DFT results

half-Heusler lithium zinc phosphide by a calculation of effective masses (r2SCAN on HSE06's structure, without spin-orbit coupling) => mean hole mass 0.39 mₑ, density-of-states mass of the electrons 0.73 mₑ, electron mass in the lightest direction 0.33 mₑ, electron mass in the heaviest direction 0.33 mₑ, electrons' distance to the next band at their edge 1.17 eV, density-of-states mass of the holes 1.38 mₑ
tetragonal intermetallic Hf2Nb3Ag (P4/mmm, No. 123) by DFT-r2SCAN => density 10.71 g/cm³, cohesive energy 5.83 eV/atom, states at Fermi level 0.869 per eV per atom
tetragonal cesium lithium telluride (CsLiTe) (P4/nmm, No. 129) by DFT-HSE06 => calculated least direct gap 3.16 eV, density 4.19 g/cm³
tetragonal intermetallic Ta2AuBe2 (P4/mbm, No. 127), element: Au by PBEsol, harmonic => root-mean-square displacement of Au along one axis at 298 K by PBEsol 0.057 Å
orthorhombic lead uranium oxide (Pb3UO6) (Pnma, No. 62) by DFT-r2SCAN => density 9.00 g/cm³, energy above competing phases -17 meV/atom, cohesive energy 5.21 eV/atom
CuInTe2 (I-42d) by DFT-r2SCAN => mean electron mass 0.06 m_e; vs measured: electron mass = 0.16 m_e (single crystal, density-of-states, from transport analysis, carrier concentration and mobility)
orthorhombic Ba3GeBr2 (Immm, No. 71) by r2SCAN+rVV10 => volume 38.5 Å³/atom
orthorhombic trisodium phosphate (Pnma, No. 62) by DFT-r2SCAN => electronic permittivity 2.30, lowest optical vibration 59 cm⁻¹, highest vibration at Γ, with the longitudinal shift 1112 cm⁻¹, polar coupling factor 1/ε∞ − 1/ε0 0.310
rhombohedral potassium lutetium oxide (KLuO2) (R-3m, No. 166) by DFT-HSE06 => calculated band gap 5.38 eV
tetragonal calcium hydride fluoride (P4/nmm, No. 129) by DFT-HSE06 => calculated band gap 3.81 eV
rhombohedral lanthanum bismuth telluride (La2BiTe) (R-3m, No. 166) by anisotropic Eliashberg theory in PBEsol => superconducting temperature by anisotropic Eliashberg theory 0.0 K
trigonal Pb2SeBr2 (P-3m1, No. 164) by r2SCAN+rVV10, averaged at 300 K => mean hole mass 0.62 mₑ
cubic intermetallic Sr3Rh4Sn4 (I-43m, No. 217) by DFT-r2SCAN => density 7.15 g/cm³, energy above competing phases -28 meV/atom, cohesive energy 4.36 eV/atom, states at Fermi level 0.45 per eV per atom
cubic Cd4B6O12S (I-43m, No. 217) by DFT-r2SCAN => density 4.88 g/cm³, energy above competing phases 27 meV/atom, cohesive energy 5.52 eV/atom
tetragonal sodium magnesium bismuth antimonide (Na4Mg4Bi3Sb) (P4mm, No. 99) by r2SCAN+rVV10 => volume 28.1 Å³/atom
LiAgTe2 (Pnma) by r2SCAN+rVV10 => volume 25.8 Å³/atom
orthorhombic Ti2Ca3ON4 (Immm, No. 71) by r2SCAN+rVV10 => calculated Kane energy of the transition across the least direct gap 0.94 eV
antiperovskite Sc3InB (Pm-3m) by DFT-r2SCAN => volume 20.5 Å³/atom; vs measured: volume = 18.96 Å³/atom (diffraction)
tetragonal mercuric iodide (I-42d, No. 122) by the Wannier-Mott model (on r2SCAN's masses and permittivity) => radius of the exciton by the Wannier-Mott model 15.8 Å, binding energy of the exciton by the Wannier-Mott model 0.082 eV
tetragonal holmium tantalum carbide (HoTa4C5) (I4/m, No. 87) by DFT-PBEsol => rise of pressure for each kelvin at fixed volume and 300 K by PBEsol 5.39 MPa/K, absolute value of the mean linear thermal expansion at 300 K by PBEsol 6.2 10⁻⁶/K
CsK2BP2 (I4/mmm) by DFT-HSE06 => calculated band gap 2.57 eV
trigonal ScZnON (P3m1, No. 156) by DFT-r2SCAN => electronic permittivity by r2SCAN 5.73
tetragonal intermetallic NaAu5Cd4 (P4/mmm, No. 123) by r2SCAN+rVV10, from the Fermi surface => mean plasma frequency 7.42 eV
monoclinic sodium yttrium mercury sulfide (NaYHgS3) (P2_1/m, No. 11) by r2SCAN+rVV10 => lowest optical vibration at Γ 39 cm⁻¹, highest vibration at Γ, with the longitudinal shift 411 cm⁻¹